DFT results

## Ga2SeTe2, nanosheet
AM05 results
density of states within about 0.2 eV of the Fermi level: 0.393 states/eV per atom

## FeCoNi2 (Pmm2), +1% uniaxial deformation along [001]
PBE results
density of states within about 0.2 eV of the Fermi level: 1.031 states/eV per atom
mean Fermi velocity: 2.623 10⁵ m/s
spin polarisation near the Fermi level: -70.43 %
largest spin moment on one atom: 2.786 μB
energy relative to the unstrained cell: 0.752 meV/atom
uniaxial stress, positive in tension: 2.169 GPa

## Pb2FeNbO6 (P4/mmm), biaxially strained by +1.6% in the (001) plane, cell otherwise fixed
PBEsol results
density of states within about 0.2 eV of the Fermi level: 0.333 states/eV per atom
spin polarisation near the Fermi level: -44.44 %
largest spin moment on one atom: 3.204 μB
expt.: unstrained PbFe0.5Nb0.5O3 (alloy, rhombohedral perovskite, R3): ordered moment = 2.55 μB (polycrystal, for Fe, 4.2 K, neutron diffraction)

## GeOSe (P4/nmm), constrained to the ZrOSe lattice
RPBE results
density of states within about 0.2 eV of the Fermi level: 0.491 states/eV per atom

## BaLi2 (P6/mmm)
r2SCAN results
density of states within about 0.2 eV of the Fermi level: 0.709 states/eV per atom
mean Fermi velocity: 4.690 10⁵ m/s

## La2HfN2Te2 (P-6m2)
PBE results
density of states within about 0.2 eV of the Fermi level: 0.507 states/eV per atom

## Be2TaVP2 (P-6m2)
PBEsol results
density of states within about 0.2 eV of the Fermi level: 0.802 states/eV per atom
spin polarisation near the Fermi level: 25.81 %
largest spin moment on one atom: 0.694 μB

## Nb3MoRu4 (Pmmm), at 20 GPa
LAK results
density of states within about 0.2 eV of the Fermi level: 1.119 states/eV per atom

## W2GeSi3 (Amm2), under biaxial strain of +3% in the (100) plane
PBEsol results
density of states within about 0.2 eV of the Fermi level: 0.162 states/eV per atom
energy relative to the unstrained cell: 37.83 meV/atom
mean in-plane stress, positive in tension: 14.05 GPa

## Sr2NbTiO6 (P4/mmm), -2% uniaxial deformation along [001]
PBE results
density of states within about 0.2 eV of the Fermi level: 0.207 states/eV per atom
energy relative to the unstrained cell: 4.985 meV/atom
uniaxial stress, positive in tension: -6.370 GPa

## hexagonal close-packed aluminum
PBEsol results
density of states within about 0.2 eV of the Fermi level: 0.410 states/eV per atom
mean Fermi velocity: 15.03 10⁵ m/s
shear modulus (Hill average): 22.89 GPa
Young's modulus (Hill average): 62.63 GPa
elastic constant C11: 121.7 GPa
elastic constant C12: 61.84 GPa
expt.: Al (Fm-3m): shear modulus = 27 GPa (291 K); Al (fcc, Fm-3m): Young's modulus = 68.9 GPa (298 K)

## TiSi (Cmmm)
PBEsol results
density of states within about 0.2 eV of the Fermi level: 0.537 states/eV per atom
shear modulus (Hill average): 59.85 GPa
Young's modulus (Hill average): 157.7 GPa
expt.: TiSi (Pnma): Young's modulus = 255 GPa (polycrystal, nanoindentation at 50 mN)